Task: estimate the DFT (PBEsol) result for orthorhombic zinc monoarsenide (4 GPa).
Answer: volume 18.1 Å³/atom
In experiments on ZnAs (Pbca) at ambient pressure, the volume is 19.46 Å³/atom (100 K, diffraction).

Q: What does SevenNet-0 (machine-learned potential) give for Ti2GeC [R-3m]?
A: The volume is 13.6 Å³/atom.